crystal  space group  system  measured  theory  remark  result
arsenopyrite (FeAsS)  -  -3% biaxial strain in the (100) plane  -  PBE  doubtful  lowest zone-center optical phonon frequency (negative if imaginary) 141.8 cm^-1; average ε_∞ 23.75; static refractive index n(0) averaged over directions 4.873
ordered Sn0.25Ge0.75  P3m1, no. 156  +1.5% biaxial strain in the (11-20) plane, other dimensions held  -  GFN1-xTB (tight binding)  -  ΔE vs. the undeformed cell 5.459 meV/atom; average in-plane stress (tensile positive) 2.148 GPa
B11 TiAg  -  -  a = 2.903 Å  r2SCAN  -  lattice constant a 2.900 Å; c-axis lattice parameter 8.150 Å; crystal density 7.548 g/cm³; avg. NN distance r_NN 2.844 Å
Bi2 Ge1 Se1 Te3  -  two-dimensional structure  -  PBE  -  E_f -0.22 eV/atom
BaSrHfZrO6  P2/m  at 2 GPa  -  SCAN  -  m_h* (harmonic average over directions) 1.248 m0
α-quartz SiO2  -  -  band gap 9.0 eV (quartz, approximate)  r2SCAN  -  calculated band gap 6.59 eV
Cd1 S3 Te3 Zn5  P3m1, no. 156  -  -  PET-OMAD-S (machine-learned potential)  -  C44 18.81 GPa; Poisson's ratio ν_H in the Hill approximation 0.315; isotropic aggregate V_P 4.061 km s⁻¹; transverse sound velocity v_t of the polycrystalline aggregate 2.110 km s⁻¹; Debye characteristic temperature from elastic data 242.7 K
Ag2 B2 Ir5 V1  P4/mbm, no. 127  -  -  PBE  -  maximum local spin moment 0.000 μ_B
O4 Ta1 Ti1  P-4m2, no. 115  at 16 GPa  -  PBEsol  -  density of states N(E) averaged over approximately E_F ± 0.2 eV 0.720 states/eV per atom; spin polarization near E_F 79.28 %; maximum local spin moment 0.645 μ_B
C5 Si2 Ti1 W2  R3m, no. 160  -  -  MS2  -  density of states N(E) averaged over approximately E_F ± 0.2 eV 0.412 states/eV per atom
I2 Li4 Se2 Sr1  P4/mmm, no. 123  +4.5% shear strain between [001] and [100]  -  WC  -  ΔE vs. the undeformed cell 1.272 meV/atom; shear stress 0.328 GPa
Cu1 O2 Zn1  P3m1, no. 156  -  -  r2SCAN  doubtful  V/N 11.6 Å3/atom
double perovskite Ba2YBiO6  -  -  -  r2SCAN  -  G_Hill 75.57 GPa; Hill-averaged Young's modulus 189.5 GPa; C11 255.1 GPa; C12 64.73 GPa; C44 64.74 GPa
ScInN2  P4/mmm  -  -  PET-OMat-S (machine-learned potential)  without LO-TO splitting  top zone-centre optical mode 499 cm^-1
B1 Hf4 N1 S2  P-3m1, no. 164  -  -  PET-OMat-S (machine-learned potential)  -  C44 125.1 GPa
Sn1 Te1  P63/mmc, no. 194  -  Sn1 Te1 (NaCl type, Fm-3m): band gap 0.18 eV (300 K)  PBEsol  -  calculated minimum direct energy gap 0.327 eV
ordered Sn0.75Si0.25O2  C2/m, no. 12  -0.5% biaxial strain in the (001) plane  -  r2SCAN  -  electron band mass 0.26 m0
Ga1 S1  R-3m, no. 166  -  Ga1 S1 (3-layer polytype, R-3m): band gap 2.55 eV (film, room-temperature photoluminescence)  GW (G0W0 from PBE)  -  calculated band gap 2.43 eV
Ge1 O8 Si2 Zr1  Pm, no. 6  -  -  r2SCAN+D3(BJ)-ATM  -  calculated minimum direct energy gap 2.080 eV
B4 Fe9 Ir3  Pm, no. 6  -  -  PBE  -  maximum local spin moment 2.530 μ_B
tetragonal WSi2  I4/mmm  -2% uniaxial strain along [001]  -  PET-OMat-S (machine-learned potential)  -  lowest zone-center optical phonon frequency (negative if imaginary) 255.8 cm^-1
Ag1 Li2 P1  P63/mmc, no. 194  -  -  MACE-MPA-0 (machine-learned potential)  -  G_Hill 24.31 GPa; Hill-averaged Young's modulus 63.26 GPa; C11 104.6 GPa; C12 64.98 GPa; C13 13.07 GPa; C33 97.31 GPa
C2 Si1 Zr1  P63mc, no. 186  -  -  PET-OMat-S (machine-learned potential)  -  V/N 13.6 Å3/atom
ordered Hf0.5Zr0.5O2  P-4m2, no. 115  at 16 GPa  -  PBE  without LO-TO splitting  top zone-centre optical mode 700 cm^-1
Ba4PdO6  R-3c  +2.4% biaxial strain in the (10-10) plane, other dimensions held  -  PBE  doubtful  electron band mass 2.37 m0
BiMn2SbO6  R3  spins alternating (0001) planes  -  PBEsol  -  net spin moment 0.20 Bohr magnetons per atom
Al1 Ga3 In2 N6  P3m1, no. 156  -  -  PBEsol  -  transverse sound velocity v_t of the polycrystalline aggregate 3.635 km s⁻¹; Debye characteristic temperature from elastic data 519.6 K
ordered In0.25Ga0.75S  P3m1, no. 156  +3% uniaxial strain along [1-100]  -  LDA  -  V/N 21.8 Å3/atom
zinc-blende AgBr  -  +0.5% biaxial strain in the (001) plane  unstrained AgBr (Fm-3m): hole mass 1.11 m_e (weighted average)  PBE  -  m_h* (harmonic average over directions) 0.582 m0; ΔE vs. the undeformed cell 0.057 meV/atom; average in-plane stress (tensile positive) 0.062 GPa
MgZnH3F  Amm2  -  -  HSE06+D3(BJ)  -  calculated minimum direct energy gap 3.430 eV
rock-salt TiC  -  -  C44 175 GPa (cubic, single crystal, 298 K), Poisson's ratio 0.19 (face centered cubic), longitudinal speed of sound 10.09 km/s (ceramic, 96% dense, pulse-echo ultrasonic), transverse speed of sound 6.1 km/s (ceramic, 96% dense, pulse-echo ultrasonic), Debye temperature 940 K (from elastic constants)  AM05  -  C44 171.5 GPa; Poisson's ratio ν_H in the Hill approximation 0.216; isotropic aggregate V_P 10.20 km s⁻¹; transverse sound velocity v_t of the polycrystalline aggregate 6.142 km s⁻¹; Debye characteristic temperature from elastic data 942.3 K
Ge1 Ir1 Pt1 Si1  Pm, no. 6  +2.4% biaxial strain in the (001) plane  -  PET-OMAD-S (machine-learned potential)  -  ΔE vs. the undeformed cell 15.23 meV/atom; average in-plane stress (tensile positive) 6.402 GPa